DFT results

When Ba5(BO3)3F (Pnma) is measured, a = 7.608, b = 14.83, c = 10.287 Å (orthorhombic, Sr5(BO3)3F type, Pnma setting, X-ray diffraction, on the paper's own axes).
Q: What does r2SCAN meta-GGA give for Ba$_5$(BO$_3$)$_3$F (Pnma, no. 62)?
A: The unit-cell parameter a is 7.632 angstrom, the unit cell dimension b is 14.839 angstrom and the lattice parameter c is 10.306 angstrom.

In experiments on IrS2 (Pnma), a = 19.791, b = 3.567, c = 5.624 Å (diffraction, on the paper's own axes).
Task: estimate the OFR2 result for IrS2 (Pnma).
Answer: unit-cell parameter a 19.890 angstrom, unit cell dimension b 3.575 angstrom and lattice parameter c 5.635 angstrom

In the lab, TiNiSn (F-43m) shows a = 5.93 Å (half-Heusler, MgAgAs type).
Q: What does LAK give for half-Heusler TiNiSn?
A: The unit-cell parameter a is 5.996 angstrom.

Task: estimate the r2SCAN meta-GGA result for jamesonite Pb$_4$FeSb$_6$S$_{14}$.
Answer: unit-cell parameter a 4.095 angstrom, unit cell dimension b 19.409 angstrom, lattice parameter c 15.750 angstrom and angle β between lattice vectors a and c 92.14 degrees

As measured, YNiSb (F-43m) has a = 6.312 Å (diffraction).
Q: What does B3LYP give for YNiSb (F-43m)?
A: The unit-cell parameter a is 6.410 angstrom.

Experiment gives LaCuOS (P4/nmm) a = 3.993, c = 8.553 Å (ZrCuSiAs type).
Q: What does DFT (PBE) give for LaCuOS (P4/nmm, no. 129)?
A: The unit-cell parameter a is 3.997 angstrom and the lattice parameter c is 8.560 angstrom.

Task: estimate the revPBE result for ordered Ba$_{0.9}$Sr$_{0.1}$TiO$_3$ (P4, no. 75).
Answer: unit-cell parameter a 8.900 angstrom and lattice parameter c 8.702 angstrom

Task: estimate the optB86b-vdW result for NaCeP$_2$Se$_6$ (P2$_1$/c, no. 14).
Answer: unit-cell parameter a 12.103 angstrom, unit cell dimension b 7.683 angstrom, lattice parameter c 11.663 angstrom and angle β between lattice vectors a and c 111.72 degrees